{"formula": "RuSn₂", "sg": "I4/mcm", "xc": "r2SCAN+rVV10", "formation energy [eV per atom]": -0.14}
{"formula": "Y₂CO", "sg": "R3̄m", "xc": "r²SCAN", "formation energy [eV per atom]": -1.95}
{"formula": "AsTeI", "sg": "R3m", "xc": "r2SCAN+rVV10", "formation energy [eV per atom]": -0.12}
{"formula": "BaSrCu4O4", "sg": "I-4m2", "xc": "r²SCAN", "formation energy [eV per atom]": -1.50}
{"formula": "FeOsAu₃Al₃", "sg": "P4mm", "xc": "r²SCAN", "formation energy [eV per atom]": -0.29}
{"formula": "KRu₂B₂", "sg": "I4/mmm", "xc": "r²SCAN", "formation energy [eV per atom]": -0.07}
{"formula": "AgZn2", "sg": "Fd-3m", "xc": "r²SCAN", "formation energy [eV per atom]": -0.05}
{"formula": "PtBr2F", "sg": "Immm", "xc": "r2SCAN+rVV10", "formation energy [eV per atom]": -0.63}
{"formula": "LuAlC", "sg": "Cmcm", "xc": "r²SCAN", "formation energy [eV per atom]": -0.23}
{"formula": "NaLi₂H₃", "sg": "Cmc2₁", "xc": "r²SCAN", "formation energy [eV per atom]": -0.37}
{"formula": "BeAlB", "sg": "F-43m", "xc": "r²SCAN", "formation energy [eV per atom]": -0.09}
{"formula": "Se₅S", "sg": "P2/c", "xc": "rev-vdW-DF2", "formation energy [eV per atom]": 0.07}
{"formula": "LiTlO₂", "sg": "Fd3̄m", "xc": "r²SCAN", "formation energy [eV per atom]": -1.23}
{"formula": "Cs₂MgSnCl₆", "sg": "Fm3̄m", "xc": "r2SCAN+rVV10", "formation energy [eV per atom]": -2.02}
{"formula": "Ag₄TeSeS₆", "sg": "Cm", "xc": "r²SCAN", "formation energy [eV per atom]": -0.03}
{"formula": "LiMoCrAl₅", "sg": "P4/mmm", "case": "spin-unpolarized", "xc": "r²SCAN", "formation energy [eV per atom]": -0.16}
{"formula": "Ni₆SbTe₂", "sg": "I4mm", "xc": "r²SCAN", "formation energy [eV per atom]": -0.13}
{"formula": "Pt3Hg2Zn", "sg": "P4/mmm", "xc": "r²SCAN", "formation energy [eV per atom]": -0.22}
{"formula": "LiZr2Pb", "sg": "F-43m", "xc": "r²SCAN", "formation energy [eV per atom]": 0.09}
{"formula": "Hg₂P₂Se₆", "sg": "P1̄", "xc": "r2SCAN+rVV10", "formation energy [eV per atom]": -0.17}
{"formula": "TlAgSe", "sg": "Cmce", "xc": "r2SCAN+rVV10", "formation energy [eV per atom]": -0.30, "experimental value": "TlAgSe (Pnma): formation enthalpy = -74.3 kJ/mol (298 K, EMF)"}
{"formula": "Ni₂CuAgSn₄", "sg": "P3̄m1", "xc": "r²SCAN", "formation energy [eV per atom]": -0.09}
{"formula": "O3-type NaCrS₂", "xc": "r²SCAN", "formation energy [eV per atom]": -1.27}
{"formula": "Ba₃CrN₃", "sg": "P6₃/m", "xc": "PBE", "formation energy [eV per atom]": -0.78}